How well do first-principles methods describe EuIn2As2 (P63/mmc)?

Net moment
- calculated, RPBE: 1.396 μB/atom
- calculated, BLYP: 1.392 μB/atom
- calculated, PBE+D3(BJ)+U: 1.399 μB/atom
- calculated, hybrid DFT (HSE06): 1.4 μB/atom
- calculated, PBE0: 1.4 μB/atom
- calculated, DFT (r2SCAN): 1.399 μB/atom
- calculated, r2SCAN+rVV10: 1.4 μB/atom
- calculated, r2SCAN+D3: 1.4 μB/atom
- calculated, DFT (PBEsol): 1.399 μB/atom
- calculated, revPBE+D3: 1.4 μB/atom
- calculated, DFT (PBE): 1.398 μB/atom
- calculated, HSE06+D3: 1.4 μB/atom
- calculated, revPBE: 1.396 μB/atom
- calculated, DFT-LDA: 1.4 μB/atom
- measured: 1.38 μB (saturation moment per atom, single crystal, in a saturating field, 2 K, magnetization isotherm)
- measured: 1.4 μB (saturation moment per atom, hexagonal, single crystal, in a saturating field, 5 K, SQUID magnetisation)

Lattice constant c
- calculated, DFT (PBEsol): 17.51 Å
- calculated, DFT (r2SCAN): 17.89 Å
- calculated, PBE+D3: 17.67 Å
- calculated, DFT-LDA: 17.2 Å
- calculated, HSEsol: 17.78 Å
- calculated, hybrid DFT (HSE06): 18.05 Å
- calculated, PBE+U: 18.16 Å
- calculated, RPBE: 18.26 Å
- calculated, r2SCAN0: 18 Å
- calculated, r2SCANh: 17.94 Å
- calculated, DFT (PBE): 17.96 Å
- calculated, revPBE: 18.18 Å
- calculated, LAK: 18.29 Å
- calculated, PBE0: 18.04 Å
- measured: 17.849 Å (hexagonal, single crystal, 150 K, single-crystal X-ray diffraction)
- measured: 17.889 Å (90 K, diffraction)
- measured: 17.887 Å (hexagonal)

Volume
- calculated, PBE0: 28.03 Å³/atom
- calculated, HSE06+D3: 26.62 Å³/atom
- calculated, revPBE: 29.37 Å³/atom
- calculated, LAK: 29.42 Å³/atom
- calculated, DFT (PBE): 28.52 Å³/atom
- calculated, DFT (PBEsol): 26.87 Å³/atom
- calculated, hybrid DFT (HSE06): 28.11 Å³/atom
- calculated, BLYP: 30.64 Å³/atom
- calculated, r2SCAN+D3: 27.31 Å³/atom
- calculated, revPBE+D3: 27 Å³/atom
- calculated, PBE+D3: 27.29 Å³/atom
- calculated, DFT-LDA: 25.92 Å³/atom
- calculated, B3LYP: 29.58 Å³/atom
- calculated, DFT (r2SCAN): 27.83 Å³/atom
- measured: 27.42 Å³/atom (90 K, diffraction)